diamond (carbon), uniaxially strained by +1.6% along [001] / PBEsol (remark: without LO-TO splitting) / highest-frequency Γ mode without LO–TO splitting 1293 cm-1 [expt.: unstrained C (diamond, Fd-3m): highest zone-centre phonon = 1332 cm⁻¹ (single crystal, T2g, Raman)]
rock-salt tantalum carbide, under 8 GPa / LDA (remark: without LO-TO splitting) / highest-frequency Γ mode without LO–TO splitting 592 cm-1
rock-salt BaS in Fm-3m / PET-OMat-S+D3(BJ) (machine-learned potential) (remark: without LO-TO splitting) / highest-frequency Γ mode without LO–TO splitting 147 cm-1 [expt.: highest zone-centre phonon = 150 cm⁻¹ (infrared reflection TO mode)]
nickel disilicide in Fm-3m, cubic, under +1.5% shear between [001] and [110] / PET-OMAD-S (machine-learned potential) (remark: without LO-TO splitting) / highest-frequency Γ mode without LO–TO splitting 322 cm-1
ZrN in Fm-3m, on the lattice of ZrC / LDA (remark: without LO-TO splitting) / highest-frequency Γ mode without LO–TO splitting 438 cm-1
ZB gallium arsenide / PBEsol (remark: without LO-TO splitting) / highest-frequency Γ mode without LO–TO splitting 268 cm-1 [expt.: highest zone-centre phonon = 269 cm⁻¹ (far-infrared ellipsometry)]
rock-salt strontium selenide / LDA (remark: without LO-TO splitting) / highest-frequency Γ mode without LO–TO splitting 144 cm-1 [expt.: zone-centre TO phonon = 141 cm⁻¹]
lithium iodide in Fm-3m, cubic / PBE+D3(BJ) (remark: without LO-TO splitting) / highest-frequency Γ mode without LO–TO splitting 154 cm-1 [expt.: LiI (Fm-3m): highest zone-centre phonon = 144 cm⁻¹ (film, far-infrared transmission)]
Li2MgTl in Fm-3m / LDA (remark: without LO-TO splitting) / highest-frequency Γ mode without LO–TO splitting 333 cm-1
ordered AlP0.5As0.5 in P-4m2, tetragonal / PET-OMAD-S (machine-learned potential) (remark: without LO-TO splitting) / highest-frequency Γ mode without LO–TO splitting 409 cm-1
NiCuIn in I4mm / PBEsol (remark: without LO-TO splitting) / highest-frequency Γ mode without LO–TO splitting 204 cm-1
rock-salt tin arsenide, under 4.5 GPa / PET-MAD-S 1.6 (machine-learned potential) (remark: without LO-TO splitting) / highest-frequency Γ mode without LO–TO splitting 82 cm-1
ScInGaN3 in P3m1 / PET-OMAD-S (machine-learned potential) (remark: without LO-TO splitting) / highest-frequency Γ mode without LO–TO splitting 620 cm-1
w-BN in P63mc, +2% biaxial strain in the (10-10) plane / PBEsol (remark: without LO-TO splitting) / highest-frequency Γ mode without LO–TO splitting 1092 cm-1 [expt.: unstrained BN (hexagonal, AA' stacking, P63/mmc): highest zone-centre phonon = 1367 cm⁻¹ (infrared spectroscopy)]
wurtzite beryllium telluride / PBEsol (remark: without LO-TO splitting) / highest-frequency Γ mode without LO–TO splitting 511 cm-1 [expt.: BeTe (F-43m): highest zone-centre phonon = 461 cm⁻¹ (film, Raman scattering)]
C15 HfNi2 in Fd-3m, cubic / PBEsol (remark: without LO-TO splitting) / highest-frequency Γ mode without LO–TO splitting 360 cm-1
hexagonal tungsten carbide in P-6m2, hexagonal, (10-10) in-plane biaxial strain of +1.5% / r2SCAN (remark: without LO-TO splitting) / highest-frequency Γ mode without LO–TO splitting 604 cm-1
NiCuAl2 in P4/mmm / PBEsol (remark: without LO-TO splitting) / highest-frequency Γ mode without LO–TO splitting 349 cm-1
LiAg7 in Fm-3m, cubic / AM05 (remark: without LO-TO splitting) / highest-frequency Γ mode without LO–TO splitting 302 cm-1
delafossite CuGaO2 in R-3m, at 20 GPa / PBEsol (remark: without LO-TO splitting) / highest-frequency Γ mode without LO–TO splitting 795 cm-1 [expt.: CuGaO2 (rhombohedral delafossite, R-3m) at ambient pressure: highest zone-centre phonon = 729 cm⁻¹ (Raman spectroscopy)]
mercuric fluoride in Fm-3m, cubic / PBEsol (remark: without LO-TO splitting) / highest-frequency Γ mode without LO–TO splitting 241 cm-1
cadmium metaarsenate in P-31m, trigonal, under 1.5 GPa / PBEsol (remark: without LO-TO splitting) / highest-frequency Γ mode without LO–TO splitting 727 cm-1
Cu3Au-type TiZn3 / PBEsol (remark: without LO-TO splitting) / highest-frequency Γ mode without LO–TO splitting 265 cm-1
AgCuAl in F-43m / PBEsol (remark: without LO-TO splitting) / highest-frequency Γ mode without LO–TO splitting 243 cm-1
PbHgO2 in R-3m, rhombohedral / SevenNet-l3i5 (machine-learned potential) (remark: without LO-TO splitting) / highest-frequency Γ mode without LO–TO splitting 589 cm-1
half-Heusler MgCuSb in F-43m / LDA (remark: without LO-TO splitting) / highest-frequency Γ mode without LO–TO splitting 224 cm-1
CdZnSSe in P3m1, trigonal / PBEsol (remark: without LO-TO splitting) / highest-frequency Γ mode without LO–TO splitting 298 cm-1
CsNaS in P4/nmm / PBEsol (remark: without LO-TO splitting) / highest-frequency Γ mode without LO–TO splitting 215 cm-1
V2TaNbC4 in P4/mmm, tetragonal / PBEsol (remark: doubtful; without LO-TO splitting) / highest-frequency Γ mode without LO–TO splitting 757 cm-1
CsCl-type MgPd in Pm-3m / LDA (remark: without LO-TO splitting) / highest-frequency Γ mode without LO–TO splitting 257 cm-1
NaZnP in F-43m, cubic / r2SCAN (remark: without LO-TO splitting) / highest-frequency Γ mode without LO–TO splitting 302 cm-1
MoZrTiN3 in I4mm, tetragonal / SevenNet-0 (machine-learned potential) (remark: without LO-TO splitting) / highest-frequency Γ mode without LO–TO splitting 532 cm-1